Calculated properties

Crystal	Space group	Case	experiment	Functional	Remark	Result
La₂Cu	I4/mcm, no. 140	-	-	DFT (LDA)	doubtful: it relaxed to a cell whose proportions differ from the given one's by over 8%	enthalpy of formation 0.0 eV/atom
TiPdGe	P-62m, no. 189	+0.5% uniaxial deformation along [11-20]	unstrained TiPdGe (P-62m): a = 6.603, c = 3.7 Å (293 K, diffraction)	DFT-r2SCAN	-	length of lattice vector c 3.705 Å; calculated density 8.068 g/cc; mean nearest-neighbor separation 2.563 Å; shortest Ge–neighbor distance in the first coordination shell 2.478 Å; maximum first-shell Ge–neighbour separation r_max 2.726 Å; mean transverse strain ε_trans -0.176 %
Ag₂Au	I4/mmm, no. 139	(001) biaxial strain, ε = +3%	-	DFT-r2SCAN	-	a-axis length 2.987 Å; length of lattice vector c 11.78 Å; calculated density 13.04 g/cc; mean nearest-neighbor separation 2.882 Å; shortest Au–neighbor distance in the first coordination shell 2.885 Å; maximum first-shell Au–neighbour separation r_max 2.987 Å
Mg₂B₂C	C2/m, no. 12	-	-	HSEsol	-	mean atomic volume 13 A^3/atom
Y3IrAg2	P-3m1	-	-	DFT-PBEsol	-	resistivity ρ at 300 K 20 micro-ohm cm
Al₅AgS₈	F-43m, no. 216	-	-	DFT (LDA)	-	mean atomic volume 18 A^3/atom
MgCd₂SSe₂	Cmc2₁, no. 36	-	-	DFT-HSE06	-	enthalpy of formation -1.0 eV/atom
RbLuTe2	R-3m	-	-	LMBJ	-	directional harmonic mean hole mass ⟨1/mh*⟩⁻¹ 0.418 m0
stannite Cu₂HgSnS₄	-	(001) biaxial strain, ε = +1.5%	-	DFT (LDA)	-	mean atomic volume 21 A^3/atom
InAlP₂	P3m1, no. 156	-	In0.5Al0.5P (zincblende random alloy, F-43m): smallest direct gap 2.6 eV (film, low-temperature optical absorption)	DFT-HSE06	-	calculated electronic band gap 2.2 eV
Ge₃Si₇	Imm2, no. 44	-	Ge3Si7 (alloy, Fd-3m): highest zone-centre phonon 499 cm⁻¹ (film, Raman)	Tersoff (force field)	without LO-TO splitting	highest Γ-point phonon frequency 523 cm^-1
ReAlPb	I4mm	-	-	DFT-r2SCAN	-	softest optical mode frequency at q = 0 (negative if unstable) 99.72 cm^-1
BaAg₂SiTe₂SSe	Cm, no. 8	-	-	DFT-r2SCAN	-	directional harmonic mean hole mass ⟨1/mh*⟩⁻¹ 0.457 m0; maximum zone-centre phonon frequency ω_max of the modelled cell 502.0 cm^-1
Na2ZnSiS2Se2	Fmm2	+2.4% biaxial strain in the (010) plane, other dimensions held	-	DFT-r2SCAN	without LO-TO splitting	highest Γ-point phonon frequency 470 cm^-1
Ag₃Co₃Se₅S	Cm, no. 8	-	-	DFT-PBEsol	-	maximum zone-centre phonon frequency ω_max of the modelled cell 344.3 cm^-1
Al₅BiAs₂Se₃	Pmm2, no. 25	-	-	DFT-PBEsol	-	enthalpy of formation -0.5 eV/atom
Sn7C	Pmm2	-	-	DFT-HSE06	without LO-TO splitting	highest Γ-point phonon frequency 524 cm^-1
L12 TiIr₃	Pm-3m, no. 221	under 20 GPa	-	PBEsol+DMFT	-	maximum PM-phase persistent d-shell moment 0.030 μB; maximum instantaneous local moment of a d shell 1.570 μB; quasiparticle mass renormalization 1.014
VPd₂Au	P4/mmm, no. 123	-1.5% uniaxial deformation along [100]	-	HISS+SOC	doubtful	strain energy Es 1.591 meV/atom
HfNbTi₂N₄	I4/mmm, no. 139	-	-	DFT (LDA)	-	density of states within about 0.2 eV of the Fermi energy 0.434 states/eV per atom
Al₄HfTiO₁₀	Amm2, no. 38	-	-	DFT-PBEsol	-	incompressibility 186 GPa
CrHfAs2	P-3m1	-	-	WC	-	density of states within about 0.4 eV of the Fermi energy 0.487 states/eV per atom; highest spin moment of any atom 2.731 μB
Ti₃Ru₂Ir	P4/mmm, no. 123	-	-	DFT-PBEsol	-	incompressibility 237 GPa
Mn₅Fe	P-62m, no. 189	[11-20], [1-100] shear strain component = +3.38%	-	HISS	-	density of states within about 0.2 eV of the Fermi energy 0.763 states/eV per atom; strain energy Es -110.9 meV/atom; τ -15.58 GPa
Cd₄Zn₂S₃Se₃	P3m1, no. 156	-	-	MACE-MPA-0 (machine-learned potential)	-	second-order elastic constant C44 13.92 GPa; Poisson's ratio (Voigt–Reuss–Hill average) 0.347; polycrystalline longitudinal sound velocity 3.806 km s⁻¹; transverse elastic wave velocity in the polycrystal 1.845 km s⁻¹; elastic Debye temperature θD 208.2 K
WMo₃Se₄Te₄	P3m1, no. 156	-	-	HSE06+D3(BJ)	-	calculated electronic band gap 0.8 eV
AlAsTe₂	R3m, no. 160	-	-	LAK	-	density of states within about 0.2 eV of the Fermi energy 0.302 states/eV per atom; avg. Fermi velocity vF 7.021 10⁵ m/s
LaCuO3	R-3c	-	volume 11.54 Å³/atom (diffraction)	DFT-PBEsol	-	mean atomic volume 11 A^3/atom
strontium monoaluminate (SrAl₂O₄)	C2, no. 5	-	SrAl2O4 (P21): refractive index 1.649 (at 589 nm, least principal value)	r2SCAN+D4	-	mean electronic dielectric constant ε∞ 2.752; directionally averaged long-wavelength refractive index 1.659
BaLa₂Zn₃	P4/mmm, no. 123	-	-	DFT-PBEsol	-	basal-plane ρλ 15.51 10⁻¹⁶ Ω m²; ρ × λ parallel to the c axis 19.37 10⁻¹⁶ Ω m²; Poisson's ratio (Voigt–Reuss–Hill average) 0.258; polycrystalline longitudinal sound velocity 3.423 km s⁻¹; transverse elastic wave velocity in the polycrystal 1.956 km s⁻¹; elastic Debye temperature θD 215.6 K
NbMoTe₄	P-6m2, no. 187	-	-	rMS-RPBEl	doubtful: it includes the strain energy of another functional's geometry	enthalpy of formation -0.4 eV/atom
CaPtAs2O8	C2/m	-1% biaxial strain in the (001) plane	-	DFT-PBEsol	-	mean atomic volume 13 A^3/atom